Calculated properties

Q: What does DFT (r2SCAN) give for TiNbO4 (Cmmm)?
A: The V/N is 11.1 Å³/atom.

Experiment gives LiCl (Fm-3m) a volume of 17.00 Å³/atom (diffraction).
Task: estimate the DFT (PBE) result for lithium chloride (P6$_3$mc, No. 186).
Answer: V/N 20.9 Å³/atom

Experiment gives Er (P63/mmc) a volume of 30.64 Å³/atom (diffraction).
Q: What does PET-OMat-S (machine-learned potential) give for face-centered cubic erbium?
A: The V/N is 30.4 Å³/atom.

Q: What does DFT (PBE) give for HfTi$_3$O$_8$ (Cmmm, No. 65) ((010) biaxial strain, ε = +4.5%)?
A: The V/N is 12.0 Å³/atom.

Q: What does DFT (PBEsol) give for TaW$_3$Si$_8$ (C2/m, No. 12)?
A: The V/N is 13.6 Å³/atom.

Q: What does DFT (PBE) give for Al$_3$Ni$_2$ (R$\bar{3}$m, No. 166) (+1% strain applied along the [0001] axis)?
A: The V/N is 13.8 Å³/atom.

In the lab, Ag (Fm-3m) shows a volume of 17.05 Å³/atom (293 K, diffraction).
Task: estimate the DFT-LDA result for body-centered cubic silver.
Answer: V/N 16.2 Å³/atom

In experiments on VC (Fm-3m), the volume is 9.14 Å³/atom (diffraction).
Q: What does DFT (PBE) give for rock salt vanadium carbide?
A: The V/N is 9.0 Å³/atom.

Task: estimate the PET-MAD-S 1.6 (machine-learned potential) result for Ge$_7$Si$_3$ (R3m, No. 160) ((0001) biaxial strain, ε = +3%).
Answer: V/N 23.0 Å³/atom

Q: What does r2SCAN+rVV10 give for Ge$_4$STe$_3$ (Pm, No. 6) ((010) biaxial strain, ε = +4.5%)?
A: The V/N is 27.9 Å³/atom.

Q: What does MACE-MPA-0 (machine-learned potential) give for Ag$_2$NiSn (Fm$\bar{3}$m, No. 225)?
A: The V/N is 17.2 Å³/atom.

Task: estimate the PET-MAD-S 1.6 (machine-learned potential) result for PtNi$_3$Si$_4$ (Pmc2$_1$, No. 26) ((001) biaxial strain, ε = +3%).
Answer: V/N 13.1 Å³/atom

Q: What does PET-OMAD-S (machine-learned potential) give for SnSiO$_4$ (I$\bar{4}$, No. 82) ((110) biaxial strain, ε = -0.5%)?
A: The V/N is 17.7 Å³/atom.

Task: estimate the PET-OMAD-S (machine-learned potential) result for W2TeO9 (P4/mmm) (+2% biaxial strain in the (001) plane).
Answer: V/N 14.7 Å³/atom

Experiment gives unstrained RuAs2 (Pnnm) a volume of 16.61 Å³/atom (diffraction).
Q: What does PBE+SOC give for marcasite-type RuAs2 (Pnnm) (-0.75% uniaxial strain along [010])?
A: The V/N is 17.1 Å³/atom.

As measured, TiO2 (P42/mnm) has a volume of 10.39 Å³/atom (diffraction).
Q: What does rigid-ion Morse (force field) give for rutile titanium dioxide (P4$_2$/mnm, No. 136)?
A: The V/N is 10.5 Å³/atom.